Calculated properties

pyrite cobalt disulphide; DFT-r2SCAN; net magnetic moment 0.33 μB/atom; vs measured: saturation moment per atom 0.2933 μB (single crystal, 4.2 K, magnetization)
Li<sub>2</sub>SbNbO<sub>6</sub> (space group R-3); DFT (LDA); volume 10.2 Å³/atom
GaAl<sub>2</sub>BN<sub>4</sub> (space group P3m1); HSE06@PBE; computed band gap 4.84 eV
YCo2Ge2 (space group I4/mmm); DFT-PBEsol; resistivity times mean free path, ρλ (along c) 10.07 10⁻¹⁶ Ω m²
GeSi<sub>4</sub> (space group R-3m); DFT-PBEsol; formation energy 0.01 eV/atom
bcc elemental iron; MS2; net magnetic moment 2.06 μB/atom; vs measured: saturation moment per atom 2.22 μB (bulk)
orthorhombic ruthenium diboride, (001) plane strained biaxially by +1.6%; DFT-r2SCAN; lattice constant a 2.917 Å; lattice constant b 4.715 Å; lattice constant c 4.011 Å; density 7.386 g/cm³; mean distance to the nearest neighbour 1.962 Å; shortest distance from Ru to its first shell of neighbours 2.154 Å; vs measured: RuB2 (Pmmn): a = 2.866 Å (powder XRD, on the paper's own axes); unstrained RuB2 (Pmmn): density 7.567 g/cm³ (X-ray)
Cr<sub>3</sub>Mn<sub>3</sub>Zn<sub>2</sub>C<sub>2</sub> (space group P4mm); DFT-PBEsol; computed band gap 0.00 eV
orthorhombic plumbous bromide; revPBE; computed band gap 3.22 eV; vs measured: band gap 4.1 eV (8 K, two-photon excitation spectroscopy)
Ru<sub>4</sub>Ge<sub>3</sub>Si (space group R3); PBE+rVV10L (remark: doubtful: it includes the strain energy of another functional's geometry); formation energy -0.36 eV/atom
Sr<sub>2</sub>TiHfO<sub>6</sub> (space group P4/mmm); MACE-MPA-0 (machine-learned potential); formation energy -3.39 eV/atom
GeSi2O6 (space group C222), -0.5% biaxial strain in the (001) plane; DFT-PBEsol; mean electron effective mass 0.66 m_e
Sn2C3Si3 (space group Cm), +2.25% uniaxial strain along [001], other dimensions held; WC; computed band gap 0.00 eV
Ba2Hf2P3Br3 (space group P-6m2), on the lattice of Ba2Hf2P3Cl3; DFT-PBEsol; mean distance to the nearest neighbour 2.751 Å; mean distance from the Br site to its 2 nearest neighbours 2.700 Å
Mg<sub>3</sub>ZnO<sub>4</sub> (space group R-3m), (0001) plane strained biaxially by -2%; DFT-r2SCAN; computed band gap 3.97 eV
PbMgSSe (space group R3m); PET-OMat-S (machine-learned potential); formation energy -0.85 eV/atom
LaCoP<sub>4</sub> (space group Pbam); DFT-PBE; volume 18.0 Å³/atom
Mo2CoNiSi2 (space group R-3m), +0.75% uniaxial strain along [11-20]; optB88-vdW; density of states within about 0.2 eV of the Fermi level 0.642 states/eV per atom
LuGdO<sub>3</sub> (space group P3m1); MACE-MPA-0 (machine-learned potential); formation energy -3.66 eV/atom
Pd<sub>3</sub>Bi<sub>2</sub>S<sub>2</sub> (space group R-3m), under +2.4% shear between [0001] and [1-100]; DFT-PBEsol; density of states within about 0.2 eV of the Fermi level 0.449 states/eV per atom; energy relative to the unstrained cell 1.254 meV/atom; shear stress 0.825 GPa
Ti2Sn3O10 (space group P42/mnm); MACE-MPA-0 (machine-learned potential); elastic Debye temperature 574.0 K
Ru<sub>2</sub>Rh (space group C2/c), uniaxially strained by -1.2% along [001]; PW91; density of states within about 0.2 eV of the Fermi level 0.889 states/eV per atom
AgBiCl<sub>4</sub> (space group C2/m); PBE+D3(BJ); computed band gap 1.67 eV
CaCu2O4 (space group I41/a), -3% biaxial strain in the (001) plane; DFT-r2SCAN; strain normal to the (001) plane 1.563 %
P<sub>4</sub>S<sub>5</sub> (tetraphosphorus pentasulfide) (space group P2<sub>1</sub>/m), uniaxial [001] strain of +1.5%, laterally clamped; rev-vdW-DF2; computed smallest direct gap 2.096 eV
Sc<sub>5</sub>InN<sub>6</sub> (space group P2/m), uniaxially strained by -1% along [010]; DFT-PBE; volume 11.7 Å³/atom
Cs2AgMnF6 (space group Fm-3m); DFT-PBEsol; computed band gap 0.00 eV
Ti<sub>3</sub>Co<sub>3</sub>Ge<sub>2</sub>Si (space group P-6); PET-OMat-S (machine-learned potential); elastic constant C44 102.3 GPa
quadruple perovskite calcium copper ruthenate; DFT-PBEsol; density of states within about 0.4 eV of the Fermi level 0.795 states/eV per atom; largest spin moment on one atom 0.000 μB
FeGa<sub>3</sub> (iron trigallide) (space group P4<sub>2</sub>/mnm), (001) plane strained biaxially by +1%; PET-OMAD-S+D3(BJ) (machine-learned potential); energy relative to the unstrained cell 1.645 meV/atom; mean in-plane stress, positive in tension 1.749 GPa
Ce<sub>2</sub>SnSiO<sub>8</sub> (space group I-4m2), (110) plane strained biaxially by +2%; DFT-PBE; volume 14.5 Å³/atom
TaCo<sub>2</sub> (space group Fd-3m); DFT-PBEsol (remark: without LO-TO splitting); highest zone-center phonon frequency 375 cm-1